compound; space group; system; theory; result; measured
Pt2Ge2TeS; P21; at a pressure of 5 GPa; r2SCAN+SOC; volume per atom 18.4 Å³/atom; -
BeHgS2; Cm; +1.5% biaxial strain in the (001) plane, other dimensions held; r²SCAN; "mean distance to the closest neighbouring atom 2.237 Å; distance from mercury to the closest atom in its first coordination shell 2.532 Å; maximum first-shell Hg–neighbour separation r_max 2.588 Å"; -
HfPd6Zn intermetallic; P4/mmm; -; HSE; min. optical phonon freq. at Γ (imag. as negative) 94.98 cm-1; -
SrNa2SiO4; I-42m; -; r²SCAN; electron effective mass m* 0.44 m0; -
Ru4Al7In5; Cm; -; r2SCAN+D3(BJ)-ATM; formation energy -0.35 eV per atom; -
Rh3Al5; P4mm; -; PET-OMat-S (machine-learned potential); min. optical phonon freq. at Γ (imag. as negative) 57.20 cm-1; -
magnesium lithium vanadium oxide (MgLiVO4); Cmcm; at a pressure of 5 GPa; HSE; calculated E_g 5.17 eV; MgLiVO4 (Cmcm) at ambient pressure: band gap = 3.43 eV (powder, UV-Vis diffuse reflectance)
calcium mercury zinc selenide (Ca2HgZnSe4); R3m; at the lattice parameters of Ca2HgZnS4; evGW0@r2SCAN; calculated E_g 1.94 eV; -